Calculated properties

Within PW91, tetragonal yttrium tantalate (space group P-4m2) is found to have a formation energy from the elements of -3.15 eV atom⁻¹. Experiment gives YTaO4 (M' monoclinic, P2/c) a formation enthalpy of -2067 kJ/mol (powder, 298 K, oxide melt solution calorimetry with literature oxide enthalpies). Within r2SCAN+rVV10, trigonal AlAsB3N3 (space group P3m1) (remark: doubtful: it includes the strain energy of another functional's geometry) is found to have a formation energy from the elements of -0.16 eV atom⁻¹.